Calculated properties

CrMgO4 (C2/m), N_O center (site 3 of 5), substitution level 1/32 by HSE06 -> a-axis length 9.943 angstrom, cell parameter along the b axis 9.157 angstrom, c 6.760 angstrom, mean distance between the dopant and the closest atom 1.701 angstrom, relative change in mean atomic volume 0.538 %
CoGe2ScZr (C2/m), Ti_Sc center, with 16.7% titanium by r2SCAN -> a-axis length 9.991 angstrom, cell parameter along the b axis 3.948 angstrom, c 9.519 angstrom, average nearest-neighbor distance at the 12-coordinate dopant site 2.874 angstrom, relative change in mean atomic volume -1.040 %
La6SiGe2Se3 (P-1), Sb substituting for Ge, 1 in 6 by r2SCAN -> a-axis length 4.413 angstrom, cell parameter along the b axis 8.820 angstrom, c 9.864 angstrom, average nearest-neighbor distance at the 6-coordinate dopant site 3.174 angstrom, relative change in mean atomic volume 0.790 %
TiGaAl (I41/amd) by r2SCAN -> a-axis length 3.941 angstrom, c 24.07 angstrom
GaTeY2 (R-3m) by PBEsol -> a-axis length 4.038 angstrom, c 22.44 angstrom, density 5.898 g/cm³, avg. NN distance rNN 2.958 angstrom, shortest interatomic distance 2.926 angstrom
Ca8Mg4Pd11AuAs16 (I-4m2) by r2SCAN -> a-axis length 8.523 angstrom, c 21.76 angstrom
Sr3Fe3Si2SbO14 (P321), Mn substituting for Fe, 1 in 6 by r2SCAN (remark: not the ground state) -> a-axis length 8.273 angstrom, c 5.162 angstrom, average nearest-neighbor distance at the 4-coordinate dopant site 1.941 angstrom, relative change in mean atomic volume -0.578 %
TiVRu (I4mm), Hf substituting for Ti, 1 in 9 by r2SCAN -> a-axis length 3.017 angstrom, c 9.433 angstrom, average nearest-neighbor distance at the 14-coordinate dopant site 2.864 angstrom, relative change in mean atomic volume 1.367 %
Al3Co4Ge (Pmmm) by r2SCAN -> a-axis length 2.848 angstrom, cell parameter along the b axis 4.010 angstrom, c 8.015 angstrom
L12 Pd3Ti, Li_Ti center, substitution level 1/8 by r2SCAN -> a-axis length 3.894 angstrom, average nearest-neighbor distance at the 12-coordinate dopant site 2.777 angstrom, relative change in mean atomic volume -0.318 %
MnGa2Se4 (I-4) by r2SCAN -> a-axis length 5.701 angstrom, c 10.85 angstrom; vs experimental value: a = 5.677, c = 10.761 Å (defect chalcopyrite)
ScNiAlN (P4/nmm) by r2SCAN -> a-axis length 3.345 angstrom, c 9.156 angstrom, density 4.689 g/cm³, avg. NN distance rNN 2.057 angstrom, shortest interatomic distance 1.887 angstrom
Co4Sc3Ta (P4/mmm) by r2SCAN -> a-axis length 3.113 angstrom, c 12.60 angstrom
Heusler Co2MnSi, Ge_Si center, substitution level 1/8 by r2SCAN -> a-axis length 5.597 angstrom, average nearest-neighbor distance at the 8-coordinate dopant site 2.452 angstrom, relative change in mean atomic volume 0.667 %
Al2CuZr (P4/mmm) by r2SCAN -> a-axis length 4.044 angstrom, c 3.966 angstrom
Ge2LaRh (Cmcm) by r2SCAN -> a-axis length 4.400 angstrom, cell parameter along the b axis 17.28 angstrom, c 4.351 angstrom, density 7.769 g/cm³, avg. NN distance rNN 2.646 angstrom, shortest interatomic distance 2.413 angstrom
Cu2GaNi3 (P-3m1), Ag_Cu center, substitution level 1/12 by PBEsol -> a-axis length 3.989 angstrom, c 4.898 angstrom, average nearest-neighbor distance at the 14-coordinate dopant site 2.645 angstrom, relative change in mean atomic volume 1.446 %
SC16 GaAs (Pa-3), Se substituting for As, 1 in 16 by r2SCAN -> a-axis length 6.986 angstrom, average nearest-neighbor distance at the 4-coordinate dopant site 2.594 angstrom, relative change in mean atomic volume 1.008 %
C2N2Ti3V (P4/mmm), Sn_V center, substitution level 1/4 by r2SCAN -> a-axis length 4.265 angstrom, c 4.295 angstrom, average nearest-neighbor distance at the 6-coordinate dopant site 2.203 angstrom, relative change in mean atomic volume 2.817 %
Pb2Se3Sn2Te (Pmmm), Bi_Sn center, substitution level 1/8 by r2SCAN -> a-axis length 4.368 angstrom, cell parameter along the b axis 6.222 angstrom, c 8.819 angstrom, average nearest-neighbor distance at the 6-coordinate dopant site 3.102 angstrom, relative change in mean atomic volume 0.797 %
Ni2AuCuSn4 (P-3m1), Zn substituting for Sn (next to 3 Cu and 3 Ni), 1 in 16 by r2SCAN -> a-axis length 4.064 angstrom, c 10.32 angstrom, average nearest-neighbor distance at the 6-coordinate dopant site 2.632 angstrom, relative change in mean atomic volume -0.966 %
MgZn3Se3Te (P3m1), I substituting for Te, 1 in 4 by r2SCAN -> a-axis length 4.171 angstrom, c 13.60 angstrom, average nearest-neighbor distance at the 4-coordinate dopant site 2.862 angstrom, relative change in mean atomic volume 2.085 %
1T-Se2Sn, tin-site vanadium, with 25% vanadium by r²SCAN+D3(BJ) -> a-axis length 3.819 angstrom, c 5.797 angstrom, average nearest-neighbor distance at the 6-coordinate dopant site 2.564 angstrom, relative change in mean atomic volume -7.015 %
MgAl2O4 (Cmcm), Se substituting for Al, 1 in 12 by HSE06 -> a-axis length 2.810 angstrom, cell parameter along the b axis 9.234 angstrom, c 9.524 angstrom, average nearest-neighbor distance at the 6-coordinate dopant site 2.198 angstrom, relative change in mean atomic volume 3.991 %
ordered Sn0.25Si0.25Ge0.5 (P-4m2), Pb_Si center (site 2 of 2), substitution level 1/6 by r2SCAN -> a-axis length 4.165 angstrom, c 17.71 angstrom, average nearest-neighbor distance at the 4-coordinate dopant site 2.686 angstrom, relative change in mean atomic volume 3.172 %
YPdZn (P31m), Au substituting for Zn, 1 in 9 by r2SCAN -> a-axis length 7.315 angstrom, c 3.814 angstrom, average nearest-neighbor distance at the 4-coordinate dopant site 2.854 angstrom, relative change in mean atomic volume 0.435 %
LN-type O3TiZn, W_Ti center, substitution level 1/8 by r2SCAN -> a-axis length 5.110 angstrom, c 13.77 angstrom, average nearest-neighbor distance at the 3-coordinate dopant site 1.975 angstrom, relative change in mean atomic volume 0.767 %
HfS2 (R-3m) by HSE06+D3 -> a-axis length 3.618 angstrom, c 18.43 angstrom, density 5.786 g/cm³, avg. NN distance rNN 2.533 angstrom, avg. distance from Hf to its 6 NNs 2.533 angstrom; vs experimental value: HfS2 (hexagonal, P-3m1): density = 6.03 g/cm³ (theoretical density)
NiAs-type AlAs (P63/mmc) by r2SCAN -> a-axis length 3.761 angstrom, c 5.902 angstrom
breyite (CaSiO3) (P-1), Ag substituting for Ca (site 1 of 3), 1 in 6 by r2SCAN -> a-axis length 6.555 angstrom, cell parameter along the b axis 6.600 angstrom, c 9.266 angstrom, average nearest-neighbor distance at the 6-coordinate dopant site 2.350 angstrom, relative change in mean atomic volume -1.287 %
CoGe4Pt (R-3m) by r2SCAN -> a-axis length 4.059 angstrom, c 20.62 angstrom
Co2Ir3W, film, in (110) orientation,, around 8 Å in thickness, indices relative to the ordered structure's axes by PBEsol -> a-axis length 4.556 angstrom, cell parameter along the b axis 7.029 angstrom, avg. NN distance rNN 2.494 angstrom, thickness between the outermost atoms 6.550 angstrom